Calculated properties

Q: What does SCAN give for Be2Si2C3 in P-4m2?
A: The atomic volume is 8.8 Å³ per atom.

Task: estimate the DFT (r2SCAN) result for ScNi in Cmcm.
Answer: net magnetic moment μ 0.00 μ_B/atom

Q: What does DFT (r2SCAN) give for the Hf2OsTl (110) surface in P4/mmm?
A: The work function φ is 4.13 eV.

Task: estimate the hybrid DFT (HSE06) result for Ag3BiS3 in R3c.
Answer: net magnetic moment μ 0.00 μ_B/atom

Q: What does an estimate of Ce³⁺'s light (PBEsol ΔSCF and a learned potential's force constants) give for Sr3Al2Hf2SiO12 in I41/acd (site: Sr2)?
A: The estimated Stokes shift for trivalent cerium is 0.25 eV and the estimated bandwidth of each component of the Ce³⁺ emission doublet at 300 K is 213 meV.

Q: What does r2SCAN+U give for Mo7Si16PO48 in P1?
A: The shear modulus G is 69 GPa and the Young's modulus E is 173 GPa.

Q: What does hybrid DFT (HSE06) give for Cs4Sr(SH)3(SeH)3 in R3c?
A: The computed direct gap Eg^dir is 4.08 eV and the density ρ is 3.11 g cm⁻³.

Q: What does DFT (r2SCAN) give for thiospinel CuZr2S4?
A: The shear modulus G is 33 GPa and the Young's modulus E is 89 GPa.